1. ZnAl2O4 spinel (space group Fd-3m), -2.4% biaxial strain in the (001) plane: rigid-ion Morse (force field) total energy per atom referenced to zero strain 8.292 meV per atom, average in-plane stress (σxx + σyy)/2 (tensile > 0) -6.136 GPa
2. gallium aluminum arsenide Ga5AlAs6 (space group Cm, no. 8): HSE06@PBE calculated direct gap Eg,dir 1.337 eV
3. cadmium zinc oxide CdZnO2 (space group P3m1, no. 156), -1.5% biaxial strain in the (0001) plane, other dimensions held: SevenNet-l3i5 (machine-learned potential) total energy per atom referenced to zero strain 4.738 meV per atom, average in-plane stress (σxx + σyy)/2 (tensile > 0) -3.554 GPa
4. MnAgBO3 (space group C2/c, no. 15): r2SCAN meta-GGA magnetic moment 0.0 μ_B/atom
5. Cd3CTe (space group Pmmm, no. 47): RPBE cell volume per atom 24 Å³ per atom
6. Sb2Te3, two-dimensional (2D) nanosheet, +0.5% biaxial strain in its plane: HSE06@PBE (remark: doubtful: the step to a band edge, which was taken from another method's bands, may not hold here) ionization potential 5.0 eV
7. rhombohedral AlF3: DFT-LDA calculated Eg 7.2 eV [experimental value: band gap = 11.0 eV (approximate value)]
8. molybdenum rhenium sulfide MoReS4 (space group R3m, no. 160), at 1.5 GPa: PBE+D3(BJ) DOS near EF (about ±0.2 eV) 0.609 states/eV per atom
9. FeO (space group Fm-3m), +3% uniaxial strain along [111]: DFT (PBE) cell volume per atom 10 Å³ per atom [experimental value: unstrained FeO (Fm-3m): volume = 10.12 Å³/atom (298 K, diffraction)]
10. rock-salt ScN (space group Fm-3m), -2.4% uniaxial strain along [110]: PET-MAD-S 1.6 (machine-learned potential) cell volume per atom 11 Å³ per atom [experimental value: unstrained ScN (Fm-3m): volume = 11.39 Å³/atom (diffraction)]
11. TiNiAl2 intermetallic (space group I4/mmm, no. 139), +4.5% uniaxial strain along [001], other dimensions held: MACE-MPA-0 (machine-learned potential) frequency of the lowest Γ-point optical mode (negative values denote imaginary frequencies) 121.3 cm-1
12. In2GeSiO7 (space group Cm), +0.8% biaxial strain in the (100) plane: DFT (PBEsol) lattice parameter along the a axis 6.547 Å, b lattice parameter 8.840 Å, cell length c 4.887 Å, ρ 5.314 g/cm³, average nearest-neighbor distance 1.767 Å, shortest center-to-vertex distance in the Ge coordination polyhedron 1.756 Å
13. indium gallium aluminum antimonide InGaAl2Sb4 (space group Pmm2, no. 25), at 1 GPa: PET-OMAD-S (machine-learned potential) cell volume per atom 30 Å³ per atom
14. Mn3Co3Pt2 intermetallic (space group P-4m2, no. 115): DFT (PBE) calculated Eg 0.0 eV
15. lanthanum scandium aluminum oxide La2ScAlO6 (space group C2/m, no. 12): HSE06 hybrid DFT calculated Eg 5.5 eV
16. Ga3ScCdMgO8 (space group R3m, no. 160): SevenNet-l3i5 (machine-learned potential) frequency of the lowest Γ-point optical mode (negative values denote imaginary frequencies) 111.4 cm-1
17. barium lead hafnium oxide BaPbHf2O6 (space group Amm2, no. 38): DFT-LDA formation energy per atom -3.3 eV per atom
18. SnSiO4 (space group Pc), +2% uniaxial strain along [010]: DFT (PBEsol) lattice parameter along the a axis 5.224 Å, b lattice parameter 5.431 Å, cell length c 9.059 Å, ρ 3.332 g/cm³, average nearest-neighbor distance 1.686 Å, shortest center-to-vertex distance in the Sn coordination polyhedron 1.940 Å
19. rubidium lead indium phosphide RbPbInP2 (space group P-4m2, no. 115): PBE+D3 DOS near EF (about ±0.2 eV) 0.338 states/eV per atom
20. In2SeS, two-dimensional (2D) nanosheet: DFT-LDA frequency of the lowest Γ-point optical mode (negative values denote imaginary frequencies) 39.90 cm-1
21. wurtzite GaP: PBE0@PBE calculated Eg 2.7 eV [experimental value: GaP (P63mc): band gap = 2.19 eV (nanostructure, film, 10 K, photoluminescence excitation)]
22. lead zirconium oxide PbZrO3 (space group Cmcm, no. 63), +2.4% uniaxial strain along [100], other dimensions held: DFT (PBEsol) calculated Eg 2.1 eV
23. manganese tin nitride Mn4SnN4 (space group P-43m, no. 215): DFT (PBEsol) (remark: doubtful) cell volume per atom 12 Å³ per atom
24. BAs, two-dimensional (2D) nanosheet: HSE06 hybrid DFT ionization potential 5.2 eV
25. CdSiSeTe2, two-dimensional (2D) nanosheet: DFT (PBEsol) (remark: doubtful) E_vac − EF 4.7 eV
26. Al3Sc2B3N8 (space group Pm, no. 6): r2SCAN meta-GGA cell volume per atom 9 Å³ per atom
27. indium gallium aluminum oxide In2GaAlO6 (space group R3, no. 146): DFT (PBEsol) me* 0.22 m₀
28. CaCu2ZrS4 (space group Pc), +1.2% biaxial strain in the (100) plane: DFT (PBEsol) lattice parameter along the a axis 6.205 Å, b lattice parameter 6.856 Å, cell length c 6.586 Å, ρ 4.613 g/cm³, average nearest-neighbor distance 2.353 Å, shortest center-to-vertex distance in the Zr coordination polyhedron 2.553 Å
29. Ti2N2O (space group Cmc21, no. 36), +1.5% uniaxial strain along [100]: PET-OMAD-S (machine-learned potential) cell volume per atom 16 Å³ per atom
30. HfTi2Ni3Sn3 intermetallic (space group Imm2, no. 44), +1.6% uniaxial strain along [001]: SevenNet-0+D3(BJ) (machine-learned potential) cell volume per atom 18 Å³ per atom
31. Sc2AlGa2N5 (space group R3m): r2SCAN meta-GGA hole effective mass mh* harmonically averaged over directions 0.747 m₀
32. Cu2SSe (space group P3m1, no. 156), -2.25% biaxial strain in the (0001) plane: DFT (PBEsol) perpendicular strain ε⊥ along the (0001) normal 1.564 %